First-principles data

monoclinic indium digermanate, +1.5% biaxial strain in (001), no Poisson relaxation | r2SCAN0 | calculated Eg 4.73 eV; vs measured: unstrained In2Ge2O7 (C2/m): band gap 4.43 eV
Ge2BiSbSe5 (Cm), uniaxial [100] strain of -0.5% | hybrid DFT (HSE06) | calculated Eg 0.34 eV
ordered Mg0.8Zn0.2S0.6Se0.4 (R3m), +1% equibiaxial strain in (0001) | SCAN0 | calculated Eg 4.24 eV
ordered Hf0.5Zr0.5STe (P-3m1), +1.5% biaxial strain in (0001), no Poisson relaxation | DFT (r2SCAN) | calculated Eg 0.00 eV
CuCaTeF (P4/nmm), -1.5% equibiaxial strain in (001) | r2SCANh | calculated Eg 2.72 eV
TaTlF6 (R-3m) | hybrid DFT (HSE06) | calculated Eg 6.90 eV
Y2B2O4SeS (Cm) | GW (G0W0 from r2SCAN) | calculated Eg 4.51 eV
RhFeBaP2 (I-4m2), uniaxial [001] strain of +0.5% | EV93 | calculated Eg 0.00 eV
ordered Zr0.5Ti0.5VN2 (Pmmm) | hybrid DFT (HSE06) | calculated Eg 0.00 eV
Ni3PdIn4 (Im-3m) | DFT-LDA | calculated Eg 0.00 eV
BGa3Al4N8 (P3m1) | DD-PBE0 | calculated Eg 4.81 eV
hexagonal lanthanum sesquioxide | hybrid DFT (HSE06) | calculated Eg 5.28 eV; vs measured: band gap 5.5 eV
Ga2ZnHf (P4/mmm) | MS2 | calculated Eg 0.00 eV
SiBiSe3 (P-31m) | LC-ωPBE | calculated Eg 5.09 eV
Bi2Mg4AsPO12 (Amm2), at a pressure of 3 GPa | M06-SX | calculated Eg 5.41 eV
4H-stannic sulfide (P63mc), at a pressure of 4 GPa | DD-RSH-CAM | calculated Eg 1.91 eV; vs measured: SnS2 (4-layer polytype, P63mc) at ambient pressure: band gap 2.22 eV (optical absorption)